Calculated properties

When Al<sub>2</sub>Ga<sub>5</sub>P<sub>3</sub>Sb<sub>4</sub> in #160 (under an applied pressure of 3 GPa) is calculated with HSE, the theoretical lowest direct bandgap is 0.226 eV.

When GaVZr in #139 (keeping the ZrVSn lattice) is calculated with r²SCAN, the electronic density of states near the Fermi level (within about 0.2 eV) is 1.122 states/eV per atom.

When GdNiO3 in R-3c is calculated with GGA-PBEsol (remark: without LO-TO splitting), the highest phonon wavenumber at q = 0 (without LO–TO splitting) is 608 cm⁻¹.

When Al2TeS4 in C2/m is calculated with RS-DDH+SOC, the theoretical lowest direct bandgap is 2.845 eV.

When NaScCdCl6 in P3 is calculated with HSE, the formation energy per atom is -1.71 eV/atom.

When GaMgBa in #129 (keeping the BaMgSi lattice) is calculated with HISS, the electronic density of states near the Fermi level (within about 0.2 eV) is 0.649 states/eV per atom.

We ran GGA-PBEsol on Al<sub>4</sub>NiPtRh<sub>2</sub> in #166 and found that its cell volume per atom is 13.1 Å^3/atom.

When B<sub>4</sub>N<sub>2</sub>PAs in #160 (under uniaxial strain of -1.5% in the [0001] direction, other dimensions fixed) is calculated with r²SCAN, the energy relative to the unstrained structure is 3.966 meV per atom and the uniaxial tensile stress (negative in compression) is -9.294 GPa.

We ran B1WC on Au<sub>3</sub>Rb<sub>2</sub>CsBr<sub>6</sub> in #12 and found that its theoretical band-gap energy is 4.51 eV.

When rock-salt ZrN in #225 is calculated with HSEsol, the cell volume per atom is 11.7 Å^3/atom. Experiment gives ZrN (Fm-3m) a volume of 11.99 Å³/atom (diffraction).

We ran HSE on double perovskite WCdBa<sub>2</sub>O<sub>6</sub> in #225 and found that its cell volume per atom is 14.6 Å^3/atom.

When POF in #33 is calculated with r2SCAN+D3(BJ), the theoretical lowest direct bandgap is 3.871 eV.

When Pd<sub>4</sub>Ru<sub>2</sub>Sc<sub>3</sub>Zr<sub>3</sub> in #139 (biaxial ε<sub>∥</sub> = +1.6%, (110) plane) is calculated with rVV10, the cell volume per atom is 18.6 Å^3/atom.

We ran HISS on MnAgCuSiTe<sub>4</sub> in #82 (keeping the CuAgHgSiTe<sub>4</sub> lattice) and found that its magnetic moment is 0.62 μB per atom.

We ran GGA-PBEsol on AlPd<sub>2</sub>Y in #194 (strained +2.25% in shear between [11-20] and [1-100]) and found that its lowest q = 0 optical phonon frequency ν<sub>opt</sub> (minus sign if imaginary) is 75.50 cm⁻¹.

We ran rVV10 on PtZr<sub>3</sub>Se<sub>8</sub> in #164 and found that its theoretical band-gap energy is 0.00 eV.

We ran r²SCAN on HfZrGa2 in Amm2 and found that its cell volume per atom is 18.8 Å^3/atom.

We ran GGA-PBEsol on Cd<sub>4</sub>MgSe<sub>3</sub>S<sub>2</sub> in #5 and found that its cell volume per atom is 26.2 Å^3/atom.

We ran GGA-PBEsol on Y4Te5Se3 in Fmm2 and found that its v<sub>t</sub> (polycrystal) is 2.270 km/s and its Debye temperature from elastic constants is 255.6 K.

We ran GGA-PBEsol on Pd<sub>2</sub>Te in #194 and found that its cell volume per atom is 18.9 Å^3/atom.

We ran HSE on VTaNb in #74 (strained +3% in shear between [100] and [001]) and found that its electronic density of states near the Fermi level (within about 0.2 eV) is 0.876 states/eV per atom, its energy relative to the unstrained structure is 1.866 meV per atom and its τ<sub>shear</sub> is 1.275 GPa.

When Ca3BrCl5 in Amm2 is calculated with HSE, the theoretical lowest direct bandgap is 6.234 eV.

We ran PET-MAD-S 1.6 (machine-learned potential) on CuMgTeF in #129 and found that its C44 is 5.05 GPa, its Poisson's ratio (Voigt–Reuss–Hill average) is 0.404, its aggregate compressional wave velocity V<sub>P</sub> is 3.949 km/s, its v<sub>t</sub> (polycrystal) is 1.588 km/s and its Debye temperature from elastic constants is 209.1 K.

When Pd<sub>2</sub>HfLu in #6 is calculated with r2SCAN+SOC, the electronic density of states near the Fermi level (within about 0.4 eV) is 0.567 states/eV per atom.